Calculated properties

r2SCAN gives a (100)-oriented film of magnesium zinc oxide (Mg3Zn2O5) (parent-cubic {211} orientation, with a thickness of about 13 Å) (remark: doubtful) a work function φ of 5.1 eV.
PBEsol predicts that the nickel diarsenide(001) surface (C2/c, no. 15) (7.9 Å thick film) has a work function φ of 4.8 eV.
PBEsol gives a (010) slab of vanadium molybdenum hydride (VMoH) (Cm, no. 8) (6.3 Å thick film) a work function φ of 4.1 eV.
r2SCAN gives the (001) surface of TaNb2C3 (I4/mmm) (13.4 Å film) a work function φ of 3.4 eV.
PBEsol gives Y incorporated on the Ta sublattice (Y_{Ta}) in a sheet of tantalum tin sulfide (TaSnS4) (1/6 substitution) a work function φ of 5.5 eV.
revPBE+D3(BJ) predicts that the hcp lanthanum(10-10) surface (P63/mmc, no. 194) (9.5 Å thick film) has a work function φ of 2.9 eV. In the lab, La (phase not stated) shows a work function of 3.3 eV (thermionic).
PBE gives the (010) surface of NiSi (Pmmn) (11.4 Å film) a work function φ of 4.9 eV. When NiSi (Pnma) is measured, the work function is 4.84 eV (approximate value).
PBEsol gives a (110) slab of Co-Fe compound CoFe (Pm-3m, no. 221) (6.0 Å thick film) a work function φ of 5.0 eV.
PBEsol predicts that a (11-20) slab of Fe-Co compound FeCo2 (P-6m2, no. 187) (3.7 Å thick film) has a work function φ of 4.3 eV.
PBE predicts that a (110) slab of hafnium zirconium carbide (HfZrC2) (P4/mmm, no. 123) (9.3 Å thick film) has a work function φ of 4.0 eV.
PBE gives a (10-10) slab of Mg-Au compound Mg5Au (R32, no. 155) (6.2 Å thick film) a work function φ of 3.5 eV.
PBEsol gives a (010) slab of tantalum niobium boride (TaNbB2) (Amm2, no. 38) (9.8 Å thick film) a work function φ of 4.1 eV.
PBE+D3(BJ) gives a 2D form of titanium tin sulfide (TiSnS4) (Cm, no. 8) (3 layers thick) (remark: doubtful) a work function φ of 6.3 eV.
PBEsol gives the (10-10) surface of HfN (P63/mmc) (8.2 Å film) a work function φ of 3.8 eV. In the lab, HfN (Fm-3m) shows a work function of 3.7 eV.
RPBE predicts that the palladium(111) surface (13.4 Å thick film) has a work function φ of 5.1 eV. Experiment gives it a work function of 5.55 eV ((111) face).
r2SCAN predicts that a (100) slab of zirconium titanium silicide (ZrTiSi2) (Pmn21, no. 31) (7.5 Å thick film) has a work function φ of 3.7 eV.
PBEsol predicts that a (10-10) slab of hafnium iron germanide (HfFeGe) (P-62m, no. 189) (5.6 Å thick film) has a work function φ of 3.9 eV.
PBE gives the (11-20) surface of GeSi3C3Sn (P3m1) (5.1 Å film) a work function φ of 4.9 eV.
PBEsol predicts that the (0001) surface of alpha-Zr (P63/mmc) (15.4 Å film) has a work function φ of 4.3 eV. Experimentally, Zr (α, P63/mmc) has a work function of 4.05 eV.
PBE gives a (100) slab of gadolinium copper arsenide (GdCuAs2) (P4/nmm, no. 129) (7.9 Å thick film) a work function φ of 3.9 eV.
PBEsol gives the L12 Au3Ni(111) surface (4.6 Å thick film) a work function φ of 5.5 eV.
PBE gives the TiHfGe2Si2(100) surface (C2, no. 5) (6.6 Å thick film) a work function φ of 4.2 eV.
PBEsol gives a (110) slab of Co-Ti compound CoTi (Pm-3m, no. 221) (4.2 Å thick film) (remark: doubtful) a work function φ of 4.1 eV.
r2SCAN predicts that a (001)-oriented film of Rh-Al compound Rh2Al9 (about 9 Å thick, with platinum in place of the outermost aluminum) has a work function φ of 4.6 eV.